Calculations on MgWO4 in Pbcn with r²SCAN yield a pressure coefficient of the band gap dE_g/dP of -18.9 meV/GPa, a theoretical ∂Eg/∂(ln V) of 2.35 eV, a theoretical dE_g^dir/d ln V of 2.73 eV and a B of 124 GPa. In experiments on MgWO4 (P2/c), the bulk modulus is 144 GPa (single crystal, high-pressure single-crystal diffraction of Macavei and Schulz). In experiments on MgWO4 (wolframite, P2/c), the pressure slope of the gap is 13 meV/GPa (single crystal, direct gap, approximate slope, up to 10 GPa, optical absorption).
Calculations on TiFe4Pd in F-43m with r²SCAN yield a C11 of 246 GPa, a C12 of 115 GPa and a C44 of 88.6 GPa.
With r2SCAN+rVV10, we obtain for orthorhombic LiYUSe4 in Imma, no. 74 a theoretical minimum direct energy gap of 0.69 eV and a theoretical Eg (with SOC) of 0.09 eV.
With r2SCAN+rVV10, we obtain for Ba3In4Bi2 in C2/m a theoretical band gap of 0.0 eV.
Calculations on trigonal CdRuTeO6 in P-31c, no. 163 with r²SCAN yield a separation of the two highest valence bands in the VBM spin channel of 0.51 eV.
Calculations on orthorhombic Ca5Sb2P in Pnma, no. 62 with r2SCAN+rVV10 shifted to the HSE06 gap yield a RI (long-wavelength limit) of 3.16, a high-frequency dielectric constant ε∞ of 9.99, a RI at 589 nm of 3.54, a Δn (long-wavelength limit) of 0.110, a birefringence value (Δn) at λ = 589 nm of 0.454 and a direct absorption edge (α = 1 μm⁻¹) of 0.89 eV.
With r²SCAN, we obtain for tetragonal MgZr2Co3 in P4/mmm, no. 123 a nearest-neighbour bond length d(Zr–Co) of 2.68 Å and a nearest-neighbour bond length d(Mg–Co) of 2.77 Å.
With r2SCAN+rVV10 shifted to the HSE06 gap, we obtain for monoclinic BaSr2CaSe4 in P2/m, no. 10 a direct absorption edge (α = 1 μm⁻¹) of 3.33 eV, a theoretical excess of the optical onset over the energy gap of 0.42 eV, a direct absorption edge (α = 10 μm⁻¹) of 3.65 eV, a direct optical absorption coefficient α at λ = 589 nm of 0.00 per μm and a limiting efficiency of a 0.5-micrometre-thick solar cell based on the direct absorption spectrum of 2.3 %.
With r²SCAN, we obtain for tetragonal CaFeCoB2 in I-4m2, no. 119 a N(EF) of 0.43 per eV per atom.
Calculations on monoclinic Ag2As2Se5 in C2/m, no. 12 with r2SCAN+rVV10 yield a C11 of 31.0 GPa, a C12 of 21.9 GPa, a C13 of 15.6 GPa, a C22 of 66.3 GPa, a C23 of 25.4 GPa and a C33 of 52.8 GPa.
With r²SCAN, we obtain for cubic HfTiIrPd in F-43m, no. 216 a D(EF) with spin-orbit interaction of 0.86 per eV per atom.
With r²SCAN, we obtain for HfTiCSe in P-3m1 an unscreened intraband plasma energy of 2.62 eV, a minimum Drude plasma frequency over polarization directions of 2.03 eV, a position of the lowest plasmon resonance of 21.12 eV, a solar absorptance αs (opaque) of 49 %, a fraction of daylight transmitted by a 10-nm-thick film of 39 % and a hyperbolic window width of 0.00 eV.